Simulation summary

hexagonal TaW3S6Te2 (P-6m2, No. 187), biaxially strained by +1.5% in the (0001) plane by PBE+D3(BJ) -> out-of-plane strain normal to (0001) -0.445 %
orthorhombic ordered Cd0.5Zn0.5S0.5Se0.5 (Pmm2, No. 25), biaxially strained by -1% in the (010) plane by SevenNet-l3i5 (machine-learned potential) -> energy relative to the unstrained structure 1.360 meV atom⁻¹, average in-plane normal stress (+ tensile, − compressive) -0.882 GPa
NiAu2In3 (P3m1) by PBE -> theoretical E_gap 0.0 eV
LiNiIn4 (I4/mcm) by PBE -> formation energy per atom -0.2 eV per atom
trigonal Sn3SSe2 (P-3m1, No. 164) by PBEsol+SOC (remark: doubtful: it includes the strain energy of another functional's geometry) -> formation energy per atom -0.2 eV per atom
Pb2ZrTiO6 (I4mm) by HSE06 -> theoretical Eg^dir 4.327 eV
In9Ga3Se6TeS5 (P31m), -3% biaxial strain in the (0001) plane, other dimensions held by PBEsol+D3(BJ) -> directional harmonic mean hole mass ⟨1/mh*⟩⁻¹ 0.263 mₑ
marcasite FeS2 (Pnnm, No. 58), biaxially strained by +1% in the (001) plane by LDA -> volume per atom 13 Å³/atom; vs experiment: unstrained FeS2 (Pnnm): volume 13.61 Å³/atom (diffraction)
monoclinic W2CoZn2O8 (C2/c, No. 15) by PBE+U -> volume per atom 12 Å³/atom
δ′-NbN, initially NiAs-type by PBE -> ρ 8.124 g/cm³, average distance from each atom to its closest neighbor 2.240 Å, cell parameter a 2.933 Å, lattice parameter c 5.866 Å, shortest distance between niobium and a neighbouring atom 2.240 Å; vs experiment: a = 2.968, c = 5.548 Å (hexagonal); NbN (phase not stated): density 8.4 g/cm³ (298 K)
rhombohedral Y3Sc3InN7 (R3m, No. 160), biaxially strained by -0.75% in the (0001) plane by PBE -> theoretical E_gap 0.3 eV
tetragonal Sr2HfSnO6 (P4/m, No. 83), biaxially strained by -1% in the (001) plane by PBEsol -> energy relative to the unstrained structure 2.709 meV atom⁻¹, average in-plane normal stress (+ tensile, − compressive) -3.102 GPa